Simulation summary

TiSe2 (titanium diselenide), two-dimensional (2D) nanosheet, 180°-twisted bilayer, Se-on-Ti stacking by WC => IP 5.93 eV
Be1 Br1 Cl1 (Ima2), 1:1 superlattice by LDA => volume per atom 22.3 Å3/atom
Cu3 Ir1 Pt2 (P3m1) by GGA-PBE => magnetization M 0.11 Bohr magnetons per atom
Ni1 Pt1 Se2, two-dimensional (2D) nanosheet by optB88-vdW (remark: doubtful) => WF 5.13 eV
cubic antiperovskite Sr3GeO (Pm-3m) by HSEsol => calculated energy gap 0.20 eV
Ga1 In1 N2 (I-42d) by GGA-PBE => calculated energy gap 0.31 eV [experiment: In0.5Ga0.5N (alloy, wurtzite, P63mc): band gap = 1.75 eV (film, 295 K, optical absorption)]
Nb2 Re4 Ta1 Ti1 (P2/m), 1:1 superlattice by GGA-PBEsol => E_form -0.23 eV per atom
Li2 Nb1 O6 Ta1 (R3) by MS2 (remark: doubtful: it includes the strain energy of another functional's geometry) => E_form -2.78 eV per atom
wurtzite aluminum arsenide (P6_3mc) by PW91 => harmonic average of the effective mass of holes over crystal directions 0.292 m_0
Hf2S2TeSe (P3m1), 2 + 2 superlattice by PBE+D3(BJ) => theoretical density 7.256 g cm⁻³, ⟨d_NN⟩ 2.613 Å, a-axis length 3.690 Å, c-axis lattice parameter 24.36 Å, average bond length from Se to its 3 closest atoms 2.675 Å, average bond length from Te to its 3 closest atoms 2.877 Å
Ga1 In1 S2, two-dimensional (2D) nanosheet, parallel-stacked bilayer with S in the hollow position by r2SCAN+D4 (remark: doubtful) => CBM depth below vacuum 4.08 eV
Co1 Fe2 Mn1 (P-6m2) by MEAM (force field) => single-crystal elastic constant C44 42.19 GPa